Gd3ReO8 (P21/c): theory against experiment

### Volume
| source | value | notes |
|---|---|---|
| r²SCAN | 12.52 Å³/atom | calculated |
| lab | 12.50 Å³/atom | diffraction |